hybrid DFT (HSE06) run on monoclinic MgYCuAs2 (Cm) finished: calculated E_gap = 0.86 eV
hybrid DFT (HSE06) run on tetragonal CdLa2N2 (I4/mmm) finished: calculated E_gap = 0.00 eV
hybrid DFT (HSE06) run on hexagonal ordered RhZn2Ge0.5Si0.5 (P-6m2) finished: calculated E_gap = 0.00 eV
DFT (r2SCAN) run on tetragonal LaMoGeN (P4/nmm) finished: calculated E_gap = 0.00 eV
HISS run on rhombohedral SrAgZnGa (R3m) finished: calculated E_gap = 0.00 eV
DD-RSH-CAM run on orthorhombic ordered Mg0.25Cd0.25Zn0.5Te (Amm2) finished: calculated E_gap = 2.48 eV
M06-SX run on Pd3In (Pm-3m) finished: calculated E_gap = 0.00 eV
MS0 run on trigonal Sn2GeSSe5 (P3m1), [11-20], [1-100] shear strain component = +3.6% finished: calculated E_gap = 0.16 eV
WC run on cubic ordered Ge0.5Si2.5N4 (F-43m) finished: calculated E_gap = 3.44 eV
DFT (r2SCAN) run on monoclinic Ba3Sr3S2Se4 (C2) finished: calculated E_gap = 2.49 eV
MS0 run on TaMn2Ga (P4/mmm) (remark: doubtful: it relaxed to a cell whose proportions differ from the given one's by over 8%) finished: calculated E_gap = 0.00 eV
SOGGA11-X run on monoclinic InAl2P2Sb (Cm), under uniaxial strain of +2.4% in the [100] direction finished: calculated E_gap = 3.28 eV
LAK run on tetragonal TiMnSb (P4/nmm) finished: calculated E_gap = 0.00 eV
hybrid DFT (HSE06) run on rhombohedral ordered BiInS0.5Te2.5 (R3m) finished: calculated E_gap = 0.49 eV
hybrid DFT (HSE06) run on BaTi2O5 (Pmmn) finished: calculated E_gap = 4.88 eV [measured: BaTi2O5 (C2): optical gap = 3.4 eV (roughly, at an unstated temperature, from the optical absorption edge, on a single crystal)]
vdW-DF2 run on orthorhombic MgYScPt2 (F222) finished: calculated E_gap = 0.00 eV